According to optB88-vdW, Pt2SSe3 in Cm (+1.6% biaxial strain in the (100) plane, other dimensions held) has a calculated band gap of 0.00 eV.
At the GLLB-SC level, Al4AsP2Sb in No. 25 shows a calculated band gap of 1.23 eV.
According to PBE, Ag4AlO6V in No. 22 (ε_[010] = +1%, uniaxial) has a calculated band gap of 0.20 eV.
At the r²SCAN level, MoSSe in No. 156 shows a calculated band gap of 0.27 eV. As measured, MoSSe (P3m1) has a band gap of 1.96 eV (film, 1 layer, 13 K, scanning tunnelling spectroscopy).
According to GLLB-SC, GaP has a calculated band gap of 2.54 eV. Experimentally, GaP (F-43m) has a band gap of 2.25 eV (zincblende, 300 K).
At the MS2 level, cuprite (Cu2O) (-1.2% biaxial strain parallel to (001)) shows a calculated band gap of 0.65 eV. When unstrained Cu2O (Pn-3m) is measured, the band gap is 2.16 eV.
According to LDA, LaO6Sc2Y in No. 155 (under 2 GPa pressure) has a calculated band gap of 3.82 eV.
At the HSE06@PBE level, scheelite-type BaO4W shows a calculated band gap of 6.49 eV.
At the HSE06@PBE level, Al2As6Ga3In in No. 156 (+1% biaxial strain parallel to (11-20)) shows a calculated band gap of 0.89 eV.
At the PBE level, BIBO (B3BiO6) (ε_[001] = -2.4%, uniaxial) (remark: doubtful: it relaxed to a cell whose proportions differ from the given one's by over 8%) shows a calculated band gap of 3.96 eV. In the lab, unstrained B3BiO6 (C2) shows a band gap of 4.55 eV (single crystal).
At the PBE level, Ba2LaO6Sb in No. 12 shows a calculated band gap of 3.74 eV.
According to WC+SOC, InN2Sc in No. 123 has a calculated band gap of 0.34 eV.
At the PBEsol level, CuPt-ordered AsIn2Sb (+1.5% biaxial strain parallel to (10-10)) shows a calculated band gap of 0.00 eV. In the lab, InAs0.50Sb0.50 (alloy, zinc blende, F-43m) shows a band gap of 0.11 eV (film, 5 K, magneto-infrared transmission).
At the PBE level, SrTaTe3 in No. 194 shows a calculated band gap of 0.00 eV.
According to PBE+D3, S3Sb2 in No. 166 (-1.5% biaxial strain parallel to (0001)) has a calculated band gap of 0.29 eV. Experiment gives unstrained S3Sb2 (orthorhombic) a band gap of 1.7 eV (0 K, approximate).
According to HSE03, F2Zn in No. 136 (keeping the NiF2 lattice) has a calculated band gap of 5.86 eV. As measured, unstrained F2Zn (P42/mnm) has a band gap of 7.0 eV.